hybrid DFT (HSE06) gives Ag3GeP7 (space group P21/m) a calculated least direct gap of 0.85 eV.

hybrid DFT (HSE06) predicts that Rb2Pb2Te3 (space group Pnma) has a calculated least direct gap of 1.67 eV and a calculated band gap with spin-orbit coupling of 1.11 eV.

hybrid DFT (HSE06) gives Sm3GaO6 (space group Cmc21) (remark: 4f levels left out) a calculated least direct gap of 5.45 eV and a calculated band gap with spin-orbit coupling of 5.29 eV.

DFT (r2SCAN) gives Ag2GeS3 (space group Cmc21) a calculated least direct gap of 1.14 eV. When it is measured, the smallest direct gap is 2.13 eV (powder, UV-vis diffuse reflectance).

hybrid DFT (HSE06) predicts that Cs2K2OCl2 (space group I4/mmm) has a calculated least direct gap of 2.53 eV.

hybrid DFT (HSE06) predicts that Cd(OH)Cl (space group P63mc) has a calculated least direct gap of 4.06 eV.

DFT (r2SCAN) predicts that CaGaO(BO3) (space group Ccc2) has a calculated least direct gap of 4.76 eV.

hybrid DFT (HSE06) predicts that HfV2O6 (space group Pbcn) has a calculated least direct gap of 2.21 eV, a density of 6.84 g/cm³ and an energy above competing phases of 30 meV/atom.

hybrid DFT (HSE06) predicts that Ca2AgSbO6 (space group P21/c) has a calculated least direct gap of 2.71 eV.

HSE06+D3 gives AgCd2InS4 (space group Pmn21) a calculated least direct gap of 1.96 eV, a calculated band gap with spin-orbit coupling of 1.95 eV, a density of 4.95 g/cm³ and an energy above competing phases of 1 meV/atom.

hybrid DFT (HSE06) predicts that rucklidgeite (PbBi2Te4) has a calculated least direct gap of 0.93 eV and a calculated band gap with spin-orbit coupling of 0.10 eV. As measured, PbBi2Te4 (R-3m) has a band gap of 0.23 eV (an indirect gap, at 17 K, by angle-resolved photoemission, on a single crystal).

r2SCAN+rVV10 gives K3GeTe3 (space group C2/c) a calculated least direct gap of 1.55 eV.

hybrid DFT (HSE06) predicts that Ag2CuSbO4 (space group P1) has a calculated least direct gap of 1.06 eV and a calculated band gap with spin-orbit coupling of 0.48 eV.

hybrid DFT (HSE06) predicts that MnFeGaO4 (space group Imma) has a calculated least direct gap of 2.07 eV.

hybrid DFT (HSE06) predicts that DyTiO3Cl (space group C2/m) (remark: 4f levels left out) has a calculated least direct gap of 5.00 eV and a calculated band gap with spin-orbit coupling of 4.97 eV.

hybrid DFT (HSE06) gives NaZnSb (space group P63/mmc) a calculated least direct gap of 1.49 eV and a calculated band gap with spin-orbit coupling of 1.27 eV.